formula & space group & system & theory & remark & atomic volume [Å3/atom] & measured \\
\hline
Ag₁₂Al₅Zn & P6̄2m & - & GAM & - & 17 & - \\
PbSnO3 & P4/mbm & - & PBEsol & - & 13 & PbSnO3 (Fd-3m): volume 15.39 Å³/atom (diffraction) \\
RhSn2 & Cmce & +2% uniaxial strain along [100] & PBEsol & - & 20 & unstrained RhSn2 (I4/mcm): volume 19.25 Å³/atom (diffraction) \\
Ge₂SbScTe₅ & P3m1 & +1% (0001) biaxial strain & r²SCAN+rVV10 & - & 29 & - \\
CoIr₂Ni₁₃ & P4/mmm & - & r2SCAN & - & 11 & - \\
AgAuS₄ & P2/c & +2% (001) biaxial strain & PBEsol & - & 20 & - \\
Se₂TaTe₂Zr & P3̄m1 & - & rVV10 & - & 27 & - \\
CrMn₅Ti₆ & Cmmm & - & r2SCAN & doubtful & 14 & - \\
rhombohedral bismuth selenide & R3̄m & +0.5% uniaxial deformation along [112̄0] & GFN1-xTB (tight binding) & - & 26 & unstrained Bi2Se3 (R-3m): volume 28.38 Å³/atom (diffraction) \\
ReS₄Sn & P2/m & - & rev-vdW-DF2 & - & 20 & - \\
InGa5PSb5 & P3m1 & - & r2SCAN & - & 28 & - \\
NbV2S5Se & P3m1 & - & r²SCAN+rVV10 & - & 19 & - \\
Bi₂Ga₇P₂Sb₃ & R3m & at 2 GPa & PBEsol & - & 26 & - \\
CaGeHg & P4/nmm & - & LDA & - & 23 & - \\
As₄Te₅ & P2₁/m & at 2 GPa & rev-vdW-DF2 & - & 28 & - \\
Ni₃Ru₂ & Immm & - & PET-OMat-S (machine-learned potential) & - & 12 & - \\
Hf₃N₇Ta₄ & C2/m & - & PBEsol & - & 11 & - \\
AlGaSSe2 & Imm2 & - & SG4 & - & 27 & - \\
Al₃As₅B₂ & I4̄m2 & - & PBEsol & - & 19 & - \\
O₁₂Sc₆W & R3̄ & - & PBEsol & - & 11 & volume 11.66 Å³/atom (diffraction) \\
AgCu₂In₂NiZr₂ & P4̄m2 & - & PBEsol & - & 16 & - \\
CGa₂Mn₂Sc₂ & C2/m & at 20 GPa & r2SCAN & - & 13 & - \\
87R-silicon carbide & - & +2.4% (0001) biaxial strain & r²SCAN+D4 & - & 11 & unstrained SiC (R3m): volume 10.36 Å³/atom (diffraction) \\
Ta3Cr2Mo4 & P-3m1 & - & MACE-MPA-0 (machine-learned potential) & - & 16 & - \\
CaCu₂O₃ & Pmmn & -1% (001) biaxial strain & HSE06 & - & 12 & - \\
Ba₃SeSi & Imma & - & HSE06 & - & 43 & - \\
MgTe₂Zr & P6₃/mmc & - & SOGGA11 & - & 25 & - \\
HgCdZn2TeSe3 & Pm & - & SevenNet-0 (machine-learned potential) & - & 28 & - \\
Al3Ga3S6TeSe2 & Cm & +3% biaxial strain in the (001) plane & r2SCAN & - & 25 & - \\
C₂GeSi₇ & Imm2 & - & PET-OMat-S (machine-learned potential) & - & 16 & - \\
InCuSSe & C2/m & - & PET-OMAD-S (machine-learned potential) & - & 21 & - \\
Ge₆SSe₄Te & P3m1 & - & PET-OMat-S (machine-learned potential) & - & 24 & - \\